First-principles data

Calculations on trigonal CrHf2N3 (space group P-3m1, no. 164) with r²SCAN+rVV10 (remark: not the ground state) yield a total magnetic moment per atom of 0.36 μ_B/atom. Calculations on hexagonal manganese monoselenide (space group P63/mmc, no. 194) with DFT (PBE) (remark: not the ground state) yield a density of states within about 0.2 eV of the Fermi energy of 0.584 states/eV per atom, a ⟨vF⟩ of 4.180 10⁵ m/s, a spin polarization near EF of 16.29 % and a highest spin moment of any atom of 3.977 μ_B. Calculations on TaMnP (space group P4/nmm) (on the lattice of VMnP) with DFT (PBE) yield an average nearest-neighbor distance of 2.350 angstrom and a mean distance d_avg of the 9 nearest atoms from the Ta site of 2.619 angstrom. Calculations on tetragonal BCo3N3 (space group P4/mmm, no. 123) with SevenNet-0 (machine-learned potential) (remark: not the ground state; without LO-TO splitting) yield a maximum zone-center phonon frequency (no LO-TO splitting) of 1392 cm^-1. Calculations on monoclinic Co2NiPtSi4 (space group Pm, no. 6) with PET-OMat-S (machine-learned potential) yield an incompressibility of 179 GPa. With DFT (PBEsol), we obtain for CdZnAl4O8 (space group Cm) (+2.25% shear strain between [010] and [100]) an average nearest-neighbor distance of 1.912 angstrom, a minimum first-shell coordination distance d_min of Zn of 1.945 angstrom and a first-shell Zn bond distance (max.) of 1.993 angstrom. With PET-OMat-S (machine-learned potential), we obtain for orthorhombic lithium metagallate (space group Pna21, no. 33) (-1% biaxial strain in the (010) plane) an average volume per atom of 11.0 Å3/atom. In the lab, unstrained LiGaO2 (Pna21) shows a volume of 10.75 Å³/atom (diffraction). Calculations on CaO2 (space group I4/mmm) with DFT-LDA yield an electron effective mass m* of 1.30 m_e. With GW (G0W0@LDA), we obtain for tetragonal BaTiO3 (space group P4mm) a calculated band gap of 3.39 eV. In experiments on it, the band gap is 3.3 eV (perovskite, approximate). With DFT (PBE), we obtain for hexagonal Hf2N2S (space group P63/mmc, no. 194) an average volume per atom of 14.5 Å3/atom. Calculations on Pb2ZrTiO6 (space group Pmm2) with GW (G0W0@PBE) yield a calculated direct gap Eg,dir of 3.665 eV. With r2SCAN meta-GGA, we obtain for tetragonal nickel sulphide (space group P42/m, no. 84) (remark: doubtful) a density of states within about 0.4 eV of the Fermi energy of 0.295 states/eV per atom. With PBE+D3(BJ), we obtain for hexagonal NbS2Se2Sn (space group P-6m2, no. 187) a calculated band gap of 0.00 eV. Calculations on a 2D sheet of MoS4V with DFT-LDA yield a WF of 6.18 eV. With DFT-LDA, we obtain for monoclinic NiSbTe4 (space group P2/m, no. 10) an incompressibility of 56 GPa. Calculations on a sheet of CrOBr (+3% biaxial strain in its plane) with DFT (PBE) yield a highest spin moment of any atom of 2.597 μ_B.